Simulation summary

DFT-r2SCAN gives BaSnRuO5 in Pmma a mean atomic volume of 13.0 Å³ per atom.

DFT-r2SCAN gives VCoAs in Pnma a mean atomic volume of 12.9 Å³ per atom.

r2SCAN+rVV10 predicts that B3 beryllium sulfide has a mean atomic volume of 14.3 Å³ per atom.

DFT-r2SCAN gives orthorhombic ScV2Ge in Cmcm a mean atomic volume of 16.2 Å³ per atom.

r2SCAN+rVV10 predicts that Cd2BeTe3 in P42/mnm has a mean atomic volume of 31.4 Å³ per atom.

DFT-r2SCAN gives monoclinic Ba2Ca3O5 in C2/m a mean atomic volume of 16.6 Å³ per atom.

r2SCAN+rVV10 gives trigonal PdIn2SiSe6 in P31 a mean atomic volume of 26.7 Å³ per atom.

DFT-r2SCAN predicts that cubic TaTc3O12 in Im-3m has a mean atomic volume of 13.4 Å³ per atom.

DFT-r2SCAN gives trigonal InWO in P-3 a mean atomic volume of 17.2 Å³ per atom.

r2SCAN+U predicts that tetragonal Fe2MoO6 in P-421m has a mean atomic volume of 11.0 Å³ per atom.

DFT-r2SCAN predicts that orthorhombic ZnFe2GeN4 in Pmn21 has a mean atomic volume of 11.4 Å³ per atom.

DFT-PBEsol gives orthorhombic SrV3Sb4 in Fmmm a mean atomic volume of 20.9 Å³ per atom.

DFT-r2SCAN predicts that triclinic Sc2Mn5 in P1 has a mean atomic volume of 16.8 Å³ per atom.

DFT-r2SCAN predicts that triclinic Ba2Cl3F13 in P1 has a mean atomic volume of 18.6 Å³ per atom.

r2SCAN+rVV10 gives trigonal NiAlAsSe in P3m1 a mean atomic volume of 18.8 Å³ per atom.

r2SCAN+U+rVV10 gives tetragonal Bi2FeO5 in P4/nmm a mean atomic volume of 16.1 Å³ per atom.

DFT-r2SCAN gives hexagonal Mg3MoN4 in P-6m2 a mean atomic volume of 9.7 Å³ per atom.

As measured, V2O5 (Pmmn) has a volume of 12.91 Å³/atom (diffraction). r2SCAN+U+rVV10 gives monoclinic V2O5 (vanadium pentoxide) in P21/m a mean atomic volume of 13.9 Å³ per atom.

r2SCAN+rVV10 gives rhombohedral Pd2Se3 in R-3 (non-spin-polarized) a mean atomic volume of 20.4 Å³ per atom.

DFT-r2SCAN predicts that tetragonal Ti3RuC in P4/mmm has a mean atomic volume of 13.5 Å³ per atom.

r2SCAN+rVV10 predicts that monoclinic Y2Cu2MgS5 in P21/c has a mean atomic volume of 18.5 Å³ per atom.

DFT-r2SCAN gives triclinic Zr2GeO2 in P-1 a mean atomic volume of 15.0 Å³ per atom.

DFT-r2SCAN gives hexagonal Sc3Co3GaGe2 in P-62m a mean atomic volume of 15.6 Å³ per atom.

r2SCAN+rVV10 gives orthorhombic HfSi2N4 in Pnma a mean atomic volume of 11.7 Å³ per atom.